When SiC (P63mc) is measured, the band gap is 2.86 eV (6H, 298 K, indirect). Within GLLB-SC, moissanite-6H (silicon carbide) is found to have a theoretical band gap of 3.4 eV. Within GGA-PBEsol, intermetallic Pd4AuCuSn4 [Pm] (+2.4% uniaxial strain along [010]) is found to have a theoretical band gap of 0.0 eV. Within WC, intermetallic ScNi2Cd [Fm-3m] is found to have a theoretical band gap of 0.0 eV. Within HSEsol, the indium aluminum oxide InAlO3 [R3c] (-2% biaxial strain in the (10-10) plane) is found to have a theoretical band gap of 4.1 eV. Al1 As7 Ga2 In5 P1 [Pm] (-4.5% biaxial strain in the (100) plane) was studied in GW (G0W0 from HSE06), where its theoretical band gap equals 0.9 eV. Within r²SCAN, Ni3Sb2 [Ibam] (+1% biaxial strain in the (001) plane) is found to have a theoretical band gap of 0.0 eV. As1 Ga6 N2 P3 [P3m1] was studied in HSE, where its theoretical band gap equals 0.0 eV. HfSiGe2O8 [C2/m] was studied in GGA-PBEsol, where its theoretical band gap equals 2.4 eV. the rubidium yttrium oxide RbYO2 [R-3m] was studied in HSE06@PBE, where its theoretical band gap equals 5.3 eV. Within SCAN+rVV10, MgHg2ZnSe4 [R3m] (on the lattice of MgHg2ZnS4) is found to have a theoretical band gap of 0.6 eV. the scandium bismuth sulfide ScBiS [P4/nmm] was studied in LAK, where its theoretical band gap equals 0.0 eV. As measured, InAs (wurtzite, P63mc) has a band gap of 0.48 eV (nanostructure, 10 K, polarized photocurrent spectroscopy). Within HSE, wurtzite InAs [P63mc] (+1.6% biaxial strain in the (10-10) plane) is found to have a theoretical band gap of 0.3 eV. Within HSE, Al1 As4 In4 P1 [Cm] (-1% biaxial strain in the (001) plane) is found to have a theoretical band gap of 1.0 eV. Within HSE, ScAl2CNO [R-3m] is found to have a theoretical band gap of 1.1 eV. Within TASK, Pt1 S6 Se2 Zr3 [R-3m] (+1.6% uniaxial strain along [0001]) is found to have a theoretical band gap of 0.9 eV. the sodium lithium copper carbide Na2LiCu3C6 [R32] (on the lattice of Na2LiAu3C6) was studied in DSH, where its theoretical band gap equals 4.7 eV.